Simulation summary

DFT-PBEsol run on trigonal GdIrIn (P31m, trigonal), palladium on the iridium site (next to 6 Gd and 3 In), 1 of 9 replaced finished: lattice constant a = 7.446 Å, lattice constant c = 3.949 Å, mean distance from the doped site to its 9 nearest neighbours = 2.974 Å, change in volume per atom = 0.449 %
DFT-PBEsol run on hexagonal Zr5CoPb3 (P6_3/mcm, hexagonal), gold on the cobalt site, 1 of 4 replaced finished: lattice constant a = 8.703 Å, lattice constant c = 5.862 Å, mean distance from the doped site to its 6 nearest neighbours = 2.779 Å, change in volume per atom = 1.070 %
DFT-r2SCAN run on La6NiSn2 (Fm-3m) finished: lattice constant a = 10.38 Å, density = 6.700 g/cm³, mean distance to the nearest neighbour = 2.884 Å, shortest distance between two atoms = 2.659 Å
DFT-r2SCAN run on orthorhombic Zr3GaO (Cmcm, orthorhombic) finished: lattice constant a = 3.484 Å, lattice constant b = 11.17 Å, lattice constant c = 8.709 Å
DFT-PBEsol run on tetragonal Ca2Ru2O7 (I4_1/amd, tetragonal) finished: lattice constant a = 7.163 Å, lattice constant c = 10.13 Å
DFT-r2SCAN run on IrBi3O7 (Cmcm), Cl substituting for O (site 2 of 4), 1 in 28 finished: lattice constant a = 7.659 Å, lattice constant b = 10.91 Å, lattice constant c = 7.689 Å, mean distance from the doped site to its 2 nearest neighbours = 2.295 Å, change in volume per atom = 4.411 %
DFT-r2SCAN run on tetragonal MnFe5Ni6 (P4/mmm, tetragonal), cobalt on the nickel site (site 1 of 3), 8.33% Co doping finished: lattice constant a = 2.577 Å, lattice constant c = 20.57 Å, mean distance from the doped site to its 12 nearest neighbours = 2.506 Å, change in volume per atom = 0.340 %
DFT-r2SCAN run on tetragonal Ca2Pt3CuGa4 (P-4m2, tetragonal), sodium on the calcium site, 1 of 8 replaced finished: lattice constant a = 4.240 Å, lattice constant c = 10.29 Å, mean distance from the doped site to its 16 nearest neighbours = 3.283 Å, change in volume per atom = -0.263 %
DFT-HSE06 run on MgZn2SSe2 (I-4m2) finished: lattice constant a = 4.014 Å, lattice constant c = 17.16 Å
DFT-r2SCAN run on trigonal Ta2TiSi2C5 (P3m1, trigonal) finished: lattice constant a = 3.239 Å, lattice constant c = 13.62 Å
DFT-PBEsol run on trigonal Co6Ni7Cu (P3m1, trigonal), silver on the nickel site (site 6 of 7), 4.76% Ag doping finished: lattice constant a = 2.467 Å, lattice constant c = 28.19 Å, mean distance from the doped site to its 12 nearest neighbours = 2.519 Å, change in volume per atom = 1.493 %
DFT-r2SCAN run on rhombohedral Y8As3PS3 (R-3m, rhombohedral) finished: lattice constant a = 7.983 Å, lattice constant c = 19.65 Å
DFT-r2SCAN run on tetragonal PtAl4Si (P4/mmm, tetragonal), gallium on the silicon site, 1 of 4 replaced finished: lattice constant a = 4.232 Å, lattice constant c = 5.845 Å, mean distance from the doped site to its 8 nearest neighbours = 2.611 Å, change in volume per atom = 0.375 %
DFT-r2SCAN run on tetragonal Cd2Hg5Te7 (I-4m2, tetragonal) finished: lattice constant a = 4.658 Å, lattice constant c = 45.75 Å
DFT-r2SCAN run on monoclinic YSc5Ga2N8 (Cm, monoclinic) finished: lattice constant a = 13.93 Å, lattice constant b = 3.188 Å, lattice constant c = 10.56 Å
DFT-r2SCAN run on tetragonal AgGa6 (P4/mmm, tetragonal) finished: lattice constant a = 3.983 Å, lattice constant c = 8.057 Å
DFT-r2SCAN run on orthorhombic Cu2HgGeS2Se2 (Fmm2, orthorhombic), indium on the mercury site, 1 of 4 replaced finished: lattice constant a = 8.024 Å, lattice constant b = 8.025 Å, lattice constant c = 10.79 Å, mean distance from the doped site to its 4 nearest neighbours = 2.601 Å, change in volume per atom = 0.862 %
DFT-r2SCAN run on trigonal HfTaSi2C4 (P3m1, trigonal) finished: lattice constant a = 3.271 Å, lattice constant c = 10.93 Å, density = 7.604 g/cm³, mean distance to the nearest neighbour = 1.968 Å, shortest distance between two atoms = 1.881 Å
r2SCAN+D3(BJ) run on monoclinic CdSnZn2O4 (Pm, monoclinic), indium on the cadmium site, 1 of 4 replaced finished: lattice constant a = 4.804 Å, lattice constant b = 3.333 Å, lattice constant c = 7.211 Å, mean distance from the doped site to its 4 nearest neighbours = 2.198 Å, change in volume per atom = -0.810 %
DFT-r2SCAN run on rhombohedral Sr3CoIrO6 (R-3c, rhombohedral), iron on the iridium site, 1 of 4 replaced finished: lattice constant a = 9.596 Å, lattice constant c = 10.93 Å, mean distance from the doped site to its 6 nearest neighbours = 1.917 Å, change in volume per atom = -1.187 %
DFT-r2SCAN run on VRh (P4/mmm), Co substituting for Rh, 1 in 16 finished: lattice constant a = 2.709 Å, lattice constant c = 3.620 Å, mean distance from the doped site to its 12 nearest neighbours = 2.602 Å, change in volume per atom = -0.847 %
DFT-r2SCAN run on hexagonal Ba3CrN3 (P6_3/m, hexagonal), carbon on the nitrogen site, 1 of 12 replaced finished: lattice constant a = 8.331 Å, lattice constant c = 5.466 Å, mean distance from the doped site to its nearest neighbour = 1.759 Å, change in volume per atom = 0.468 %
DFT-r2SCAN run on trigonal IrCoCu2Al6 (P3m1, trigonal), platinum on the iridium site, 1 of 4 replaced finished: lattice constant a = 4.101 Å, lattice constant c = 10.02 Å, mean distance from the doped site to its 11 nearest neighbours = 2.638 Å, change in volume per atom = 0.141 %
DFT-r2SCAN run on WMoSiGe3 (Amm2), As substituting for Ge (next to 2 Ge, 3 Mo, 3 Si and 2 W), 1 in 18 finished: lattice constant a = 4.657 Å, lattice constant b = 4.662 Å, lattice constant c = 8.105 Å, mean distance from the doped site to its 10 nearest neighbours = 2.710 Å, change in volume per atom = 0.223 %
DFT-r2SCAN run on rhombohedral KLi2As (R-3m, rhombohedral), selenium on the arsenic site, 1 of 16 replaced finished: lattice constant a = 4.421 Å, lattice constant c = 16.97 Å, mean distance from the doped site to its 6 nearest neighbours = 2.623 Å, change in volume per atom = 1.189 %
DFT-HSE06 run on KCu2NbSe4 (Pm), Ni substituting for Cu (site 2 of 2), 1 in 8 finished: lattice constant a = 5.731 Å, lattice constant b = 7.830 Å, lattice constant c = 10.05 Å, mean distance from the doped site to its 4 nearest neighbours = 2.429 Å, change in volume per atom = -0.194 %
DFT-r2SCAN run on tetragonal YIrSi3 (I4mm, tetragonal) finished: lattice constant a = 4.174 Å, lattice constant c = 9.783 Å
DFT-r2SCAN run on LaCuO3 (R-3c), W substituting for La, 1 in 8 finished: lattice constant a = 5.496 Å, lattice constant c = 13.42 Å, mean distance from the doped site to its 9 nearest neighbours = 2.243 Å, change in volume per atom = 1.922 %
DFT-r2SCAN run on tetragonal Sc2CoGa (P4/mmm, tetragonal) finished: lattice constant a = 3.251 Å, lattice constant c = 6.529 Å
DFT-r2SCAN run on tetragonal MgZr3Ru2 (P4/mmm, tetragonal) finished: lattice constant a = 3.300 Å, lattice constant c = 10.28 Å, density = 7.424 g/cm³, mean distance to the nearest neighbour = 2.857 Å, mean distance from Zr to its 4 nearest neighbours = 2.828 Å
DFT-r2SCAN run on A15 V3Al, arsenic on the aluminum site, 1 of 8 replaced finished: lattice constant a = 4.775 Å, mean distance from the doped site to its 12 nearest neighbours = 2.646 Å, change in volume per atom = -0.704 %
DFT-r2SCAN run on hexagonal Cs3AuO (P6_3/mmc, hexagonal) finished: lattice constant a = 7.864 Å, lattice constant c = 7.095 Å [experiment: a = 7.83 Å (X-ray diffraction)]